Simulation summary

Sc2Ge2Te5 in P-3m1; optB88-vdW; computed energy gap: 0.7 eV
TaNb2VO10 in Pm, +2.4% uniaxial strain along [010]; HSE06; computed minimum direct band gap: 2.982 eV
HgNb in No. 51; SevenNet-l3i5 (machine-learned potential) (remark: doubtful: it relaxed to a cell whose proportions differ from the given one's by over 8%); formation enthalpy: 0.3 eV atom⁻¹
WMoS2Se2 in P3m1, +1.2% biaxial strain in the (0001) plane; GFN1-xTB (tight binding); atomic volume: 19 Å3/atom
Mo2S2SeTe in P3m1; PBE+D2; atomic volume: 20 Å3/atom
cubic perovskite O3SrTa; LDA (VWN) (remark: doubtful); electronic DOS in a window of about ±0.2 eV centered on the Fermi energy: 0.235 states/eV per atom
O3TeTi4 in No. 187; PBE; ρ_calc: 6.180 g/cm³; avg. NN distance rNN: 2.280 Å; cell length a: 3.007 Å; lattice parameter c: 12.60 Å; ⟨d⟩ from the O site to its 6 NNs: 2.218 Å
O7Ru2Sr3 in No. 139; PBE; magnetization M: 0.3 μ_B/atom
Ga4Al2PAs5 in Cm, -1.5% biaxial strain in the (100) plane; PBEsol; atomic volume: 22 Å3/atom
CrRu3Si4 in R3; PBEsol; magnetization M: 0.2 μ_B/atom
MgZnSi2O6 in R3; PBE; ρ_calc: 4.366 g/cm³; avg. NN distance rNN: 1.832 Å; cell length a: 4.794 Å; lattice parameter c: 13.87 Å; ⟨d⟩ from the Si site to its 6 NNs: 1.813 Å
Co3RuSi8 in No. 12, at 20 GPa; GFN1-xTB (tight binding); atomic volume: 13 Å3/atom
stage-2 lithiated graphite (C12Li), -1.2% uniaxial strain along [1-100]; GFN1-xTB (tight binding); electronic DOS in a window of about ±0.4 eV centered on the Fermi energy: 0.109 states/eV per atom; strain energy per atom: 3.653 meV per atom; uniaxial stress (+ tensile, − compressive): -11.63 GPa
Mg5Se6Zn in No. 123; MACE-MPA-0 (machine-learned potential) (remark: without LO-TO splitting); highest Γ-point phonon frequency: 271 1/cm
wurtzite CdTe in No. 186, -0.5% uniaxial strain along [1-100]; bond-order (force field); atomic volume: 34 Å3/atom [measured: unstrained CdTe (F-43m): volume 34.01 Å³/atom (diffraction)]
B4CoFeNi2 in No. 25, Pmm2 order with 20% unlike pairs; MACE-MPA-0 (machine-learned potential); configurational energy relative to the ordered Pmm2 structure containing 60% unlike pairs: -11.97 meV per atom